{"formula": "In2GaP3", "sg": "I-4m2", "xc": "PET-OMat-S (machine-learned potential)", "polycrystalline shear modulus in the Voigt-Reuss-Hill approximation [GPa]": 35.54, "VRH Young's modulus [GPa]": 89.72, "stiffness matrix element C11 [GPa]": 116.4, "stiffness matrix element C12 [GPa]": 24.45, "stiffness matrix element C13 [GPa]": 47.08, "stiffness matrix element C33 [GPa]": 95.92}
{"formula": "rhombohedral ordered Hg0.5Zn0.5S", "sg": "R3m", "case": "+2% (0001) biaxial strain", "xc": "PBE", "lattice parameter a [angstrom]": 4.109, "c [angstrom]": 19.71, "volumetric mass density [g/cm^3]": 5.705, "nearest-neighbor distance averaged over all atoms [angstrom]": 2.431, "shortest bond length from Zn to its first coordination sphere [angstrom]": 2.345, "maximum first-shell bond length around zinc [angstrom]": 2.463}
{"formula": "orthorhombic ordered Cs0.75Rb0.25Cl", "sg": "Cmmm", "xc": "PBE", "maximum first-shell bond length around chlorine [angstrom]": 4.259}
{"formula": "trigonal Ga2NP", "sg": "P-3m1", "xc": "PET-OMat-S (machine-learned potential)", "V/N [Å3/atom]": 13.6}
{"formula": "tetragonal MnFe3", "sg": "P4/mmm", "case": "-2% (110) biaxial strain", "xc": "RPBE", "DOS near EF (about ±0.2 eV) [states/eV per atom]": 1.082, "mean Fermi velocity ⟨vF⟩ [10⁵ m/s]": 2.717, "near-EF spin polarization [%]": 47.51, "maximum spin magnetic moment on a single atom [Bohr magnetons]": 2.184, "strain-induced change in total energy [meV atom⁻¹]": 6.183, "average in-plane stress (tensile positive) [GPa]": -4.412}
{"formula": "tetragonal Sr2TiSnO6", "sg": "I4/m", "xc": "rigid-ion Morse (force field)", "remark": "doubtful", "V/N [Å3/atom]": 12.7}
{"formula": "tetragonal TiCo2Al", "sg": "P4/mmm", "case": "+3% (110) biaxial strain, out-of-plane dimension fixed", "xc": "MACE-MPA-0 (machine-learned potential)", "strain-induced change in total energy [meV atom⁻¹]": 25.27, "average in-plane stress (tensile positive) [GPa]": 10.26}
{"formula": "SnGeSSe3", "sg": "P3m1", "xc": "HSE06@PBE", "calculated min. direct gap [eV]": 1.109}
{"formula": "Ga6SeS5", "sg": "Cm", "case": "+1% biaxial strain in the (100) plane", "xc": "PBE+D3(BJ)", "strain-induced change in total energy [meV atom⁻¹]": 0.773, "average in-plane stress (tensile positive) [GPa]": 0.677}
{"formula": "orthorhombic Cd2SnMgO4", "sg": "Pmm2", "xc": "PBE0@PBE", "calculated min. direct gap [eV]": 3.241}
{"formula": "hexagonal AgPtCu6", "sg": "P-6m2", "xc": "LAK", "remark": "doubtful: it includes the strain energy of another functional's geometry", "E_form [eV atom⁻¹]": -0.04}
{"formula": "HfO2", "sg": "P42/nmc", "case": "+1% biaxial strain in the (001) plane", "xc": "PBE", "V/N [Å3/atom]": 11.4, "lab value": "unstrained HfO2 (P21/c): volume = 11.53 Å³/atom (diffraction)"}
{"formula": "cubic zinc telluride", "sg": "F-43m", "case": "+2% (001) biaxial strain", "xc": "PBE", "calculated min. direct gap [eV]": 0.811, "lab value": "unstrained ZnTe (zincblende, F-43m): band gap = 2.28 eV (300 K)"}
{"formula": "orthorhombic MnTiO2Br2", "sg": "Pmm2", "case": "-1% (001) biaxial strain", "xc": "r2SCAN", "net magnetic moment μ [μB per atom]": 0.83}
{"formula": "α-rhombohedral elemental boron", "case": "ε_[1-100] = -1.5%, uniaxial", "xc": "GLLB-SC", "calculated band gap Eg [eV]": 1.66, "lab value": "unstrained B (phase not stated): band gap = 1.55 eV (298 K)"}
{"formula": "Hf2PtS5Se", "case": "sheet", "xc": "PBEsol", "direction-averaged hole mass mh (harmonic mean) [m0]": 0.307}
{"formula": "ScNiSb", "sg": "F-43m", "case": "on the lattice of LuNiSb", "xc": "WC", "maximum spin magnetic moment on a single atom [Bohr magnetons]": 0.000}
{"formula": "M'-yttrium orthotantalate", "xc": "r2SCAN", "calculated min. direct gap [eV]": 4.854, "lab value": "YTaO4 (C2/c): band gap = 5.0 eV (transmittance)"}
{"formula": "TiMg", "sg": "P-6m2", "xc": "r2SCAN+rVV10", "DOS near EF (about ±0.2 eV) [states/eV per atom]": 1.052, "mean Fermi velocity ⟨vF⟩ [10⁵ m/s]": 2.723}
{"formula": "A15 Mo3Pt", "sg": "Pm-3n", "xc": "PBE", "lattice parameter a [angstrom]": 5.005, "volumetric mass density [g/cm^3]": 12.79, "nearest-neighbor distance averaged over all atoms [angstrom]": 2.576, "lab value": "a = 4.989 Å (A15)"}
{"formula": "HfZrO4", "sg": "P21/c", "case": "+3% biaxial strain in the (001) plane", "xc": "CHGNet 0.3.0 (machine-learned potential)", "strain-induced change in total energy [meV atom⁻¹]": 20.14, "average in-plane stress (tensile positive) [GPa]": 8.020}
{"formula": "orthorhombic HfVNbN3", "sg": "Imm2", "case": "P = 16 GPa", "xc": "PBEsol", "lattice parameter a [angstrom]": 3.012, "lattice parameter b [angstrom]": 4.272, "c [angstrom]": 9.154, "volumetric mass density [g/cm^3]": 10.27, "nearest-neighbor distance averaged over all atoms [angstrom]": 2.094}
{"formula": "CsH2PO4", "sg": "P21", "case": "-2.4% biaxial strain in the (001) plane", "xc": "PBEsol", "static dielectric constant": 7.6, "lab value": "unstrained CsH2PO4 (P21/m): static permittivity = 6.15 (285 K, at 9.5 GHz)"}
{"formula": "In2PAs", "sg": "P-4m2", "case": "+2.25% uniaxial strain along [001], other dimensions held", "xc": "LDA", "lowest ω_opt(Γ) (< 0 if imaginary) [1/cm]": 60.07}
{"formula": "rhombohedral NiAu", "sg": "R-3m", "case": "-3% (0001) biaxial strain, out-of-plane dimension fixed", "xc": "PBE", "net magnetic moment μ [μB per atom]": 0.19}
{"formula": "hexagonal Si3As3N", "sg": "P63/m", "case": "+1.5% (0001) biaxial strain", "xc": "PBEsol", "remark": "doubtful: the gap is so narrow that the bands may be inverted", "direction-averaged hole mass mh (harmonic mean) [m0]": 0.318}
{"formula": "rutile germanium(IV) oxide", "sg": "P42/mnm", "case": "+1% (001) biaxial strain, out-of-plane dimension fixed", "xc": "PBEsol", "calculated band gap Eg [eV]": 1.36, "lab value": "unstrained GeO2 (rutile, P42/mnm): band gap = 4.68 eV"}
{"formula": "monoclinic Y2GeSnO7", "sg": "Cm", "case": "-1.5% (010) biaxial strain", "xc": "PET-OMat-S (machine-learned potential)", "V/N [Å3/atom]": 15.1}
{"formula": "rhombohedral LiAg3H4F8", "sg": "R-3m", "xc": "PBEsol", "lattice parameter a [angstrom]": 7.089, "c [angstrom]": 13.63, "volumetric mass density [g/cm^3]": 4.085, "nearest-neighbor distance averaged over all atoms [angstrom]": 1.431, "shortest bond length from H to its first coordination sphere [angstrom]": 1.131, "maximum first-shell bond length around hydrogen [angstrom]": 1.150}
{"formula": "wurtzite beryllium selenide", "sg": "P63mc", "xc": "MACE-MPA-0 (machine-learned potential)", "energy relative to zinc blende [meV atom⁻¹]": 3.31}
{"formula": "monoclinic ordered TiSi0.75Ge0.25", "sg": "P2/m", "case": "+2.4% (001) biaxial strain, out-of-plane dimension fixed", "xc": "PW91", "DOS near EF (about ±0.2 eV) [states/eV per atom]": 0.550}
{"formula": "trigonal ordered ZnS0.5Se0.5", "sg": "P3m1", "case": "-1.5% (0001) biaxial strain", "xc": "revPBE+D3", "strain-induced change in total energy [meV atom⁻¹]": 4.796, "average in-plane stress (tensile positive) [GPa]": -2.279}